DFT results

r2SCAN+U+rVV10 gives Mg2VWO6 in No. 1 a volume of 10 A^3/atom.
DFT-r2SCAN gives AgTa3O8 in No. 72 a bulk elastic modulus of 219 GPa.
DFT-r2SCAN gives W2AlSi3(110) in No. 99 a surface energy of 2.4 J m⁻².
DFT-r2SCAN gives FeBe5 in No. 216 a volume of 8 A^3/atom.
DFT-r2SCAN predicts that ytterbium(II) bromide in No. 225 has a volume of 30 A^3/atom. Experimentally, YbBr2 (Pnnm) has a volume of 33.46 Å³/atom (diffraction).
DFT-r2SCAN predicts that Ca4In2N in No. 141 has a bulk elastic modulus of 48 GPa.
DFT-r2SCAN gives Y2RhSi in Amm2 a Fermi-surface variation of the superconducting energy gap Δ calculated with r2SCAN of 51 %, a clean-limit coherence length (r2SCAN) of 250 nm, an intrinsic London penetration depth calculated with r²SCAN of 84 nm, an electron–phonon coupling constant times mean square phonon energy in r2SCAN of 131 meV² and an Allen-Dynes logarithmic average frequency ω_ln calculated with the r2SCAN functional of 11.4 meV.
DFT-HSE06 gives Mg4V2O9 in No. 165 a κ_lat (a axis, 300 K, HSE06 BTE) of 4.56 W m-1 K-1, a lattice contribution to the thermal conductivity along b at 300 K (Boltzmann transport, HSE06 hybrid functional) of 4.56 W m-1 K-1, a c-axis lattice thermal conductivity at 300 K from the Boltzmann transport equation with HSE06 of 5.42 W m-1 K-1, a phonon MFP at 50% of cumulative κ_L at 300 K from the HSE06 Boltzmann transport equation of 22.4 nm, an orientation-averaged phonon thermal conductivity at 300 K excluding phonon-isotope scattering (BTE with the HSE06 hybrid functional) of 4.87 W m-1 K-1 and a 4-phonon scattering normalised by total scattering for heat-transporting modes at 300 K (phonon Boltzmann equation, HSE06 hybrid DFT) of 13.1 %.
r2SCAN+rVV10 gives Zr2Nb2C3(201) in No. 12 a workfunction of 3.6 eV.
r2SCAN+U gives O3-NaVO2 a site magnetic moment (max.) of 1.52 μ_B, a magnetic polarization J of 0.00 T and an energy gain of the FM state over the most stable alternative spin configuration of -45 meV per magnetic atom. As measured, NaVO2 (C2/m) has an ordered moment of 0.98 μB (powder, for V).
DFT-r2SCAN gives Ti4Fe(210) in No. 87 a workfunction of 3.8 eV.
DFT-r2SCAN predicts that Nb4AlC2 in No. 63 has a crystallographic density D_x of 7.14 g cm⁻³, an energy relative to the most stable decomposition products of 46 meV/atom, an E_coh of 6.91 eV/atom and a Fermi-level density of states of 0.41 per eV per atom.
r2SCAN, on the structure from HSEsol predicts that MgHgTe2 in R3m has a high-frequency dielectric constant calculated with r2SCAN of 8.34.
Boltzmann equation in r2SCAN+rVV10 predicts that SnGe4Te4Se in No. 160 has a ratio of coherence conductivity κ_c to total lattice thermal conductivity κ_L at 300 K (BTE with the r2SCAN functional) of 10.00 %, a max/min LTC anisotropy at 300 K (DFT-r2SCAN + BTE) of 1.95, a κ_lat along the lowest-conductivity axis (T = 300 K, BTE, r²SCAN) of 1.51 W m-1 K-1, a r2SCAN BTE mode-averaged phonon linewidth normalized by frequency at 300 K of 1.80 % and a mean κ_lat at T = 300 K obtained by solving the phonon Boltzmann equation with r2SCAN force constants of 2.47 W m-1 K-1.
DFT-HSE06 gives double perovskite cesium sodium bismuth chloride a calculated bandgap of 4.7 eV. When it is measured, the optical gap is 3.1 eV (powder, diffuse reflectance).
DFT-r2SCAN predicts that Tc8Co(100) in No. 139 has a workfunction of 4.3 eV.